Calculated properties

We ran r2SCAN+rVV10 on orthorhombic LuCoGa [Pnma, No. 62] and found that its largest atomic moment is 1.30 μB, its magnetisation is 0.00 T, its size of the spin polarisation at Fermi level is 0.00 % and its lead of parallel spins over the best other order is -66 meV per magnetic atom.

When Nb2NiSe4 [P-3m1] is calculated with r2SCAN+rVV10 (remark: the magnetic order is undecided), the largest atomic moment is 1.00 μB, the magnetisation is 0.15 T, the size of the spin polarisation at Fermi level is 20 % and the lead of parallel spins over the best other order is 1 meV per magnetic atom.

We ran r2SCAN+rVV10 on tetragonal AgIn$_7$Te$_4$Se$_{16}$ [I$\bar{4}$, No. 82] and found that its largest atomic moment is 0.10 μB, its magnetisation is 0.03 T and its size of the spin polarisation at Fermi level is 64 %.

When orthorhombic VCr$_2$C$_2$ [Cmcm, No. 63] is calculated with r2SCAN+rVV10, the largest atomic moment is 1.77 μB, the magnetisation is 0.00 T, the size of the spin polarisation at Fermi level is 0.00 % and the lead of parallel spins over the best other order is -99 meV per magnetic atom.

When TbMn2Ge2 [I4/mmm] is calculated with r2SCAN meta-GGA (remark: 4f moments left out), the largest atomic moment is 3.54 μB, the magnetisation is 0.00 T, the size of the spin polarisation at Fermi level is 0.00 % and the lead of parallel spins over the best other order is -57 meV per magnetic atom. Experiment gives it an ordered moment of 7.8 μB (for Tb).

When Na2AgF4 [P21/c] is calculated with r2SCAN meta-GGA (remark: the magnetic order is undecided), the largest atomic moment is 0.56 μB, the magnetisation is 0.12 T and the lead of parallel spins over the best other order is -1 meV per magnetic atom.

When TmTa2Fe9 [R-3m] is calculated with r2SCAN meta-GGA (remark: 4f moments left out), the largest atomic moment is 2.66 μB, the magnetisation is 1.30 T, the size of the spin polarisation at Fermi level is 7 % and the lead of parallel spins over the best other order is 124 meV per magnetic atom.

When Hf3FeGe3 [C2/m] is calculated with r2SCAN meta-GGA, the largest atomic moment is 2.07 μB, the magnetisation is 0.00 T, the size of the spin polarisation at Fermi level is 0.00 % and the lead of parallel spins over the best other order is -44 meV per magnetic atom.

We ran r2SCAN meta-GGA on monoclinic Fe$_3$CoB$_4$ [Pm, No. 6] and found that its largest atomic moment is 2.12 μB, its magnetisation is 0.00 T, its size of the spin polarisation at Fermi level is 0.00 % and its lead of parallel spins over the best other order is -44 meV per magnetic atom.

We ran r2SCAN meta-GGA on orthorhombic FeCo$_5$Ga$_6$ [Immm, No. 71] and found that its largest atomic moment is 1.65 μB, its magnetisation is 0.00 T and its size of the spin polarisation at Fermi level is 0.00 %.

We ran r2SCAN meta-GGA on cubic MnNi$_6$Al [Fm$\bar{3}$m, No. 225] and found that its largest atomic moment is 3.48 μB, its magnetisation is 0.82 T, its size of the spin polarisation at Fermi level is 22 % and its lead of parallel spins over the best other order is 36 meV per magnetic atom. As measured, Mn0.5Al0.5Ni3 (alloy, Pm-3m) has a saturation moment per atom of 0.465 μB (Spontaneous magnetisation extrapolated to 0 K).

When Rb2VO3 [Cmce] is calculated with r2SCAN+rVV10, the largest atomic moment is 0.59 μB, the magnetisation is 0.00 T and the lead of parallel spins over the best other order is -30 meV per magnetic atom.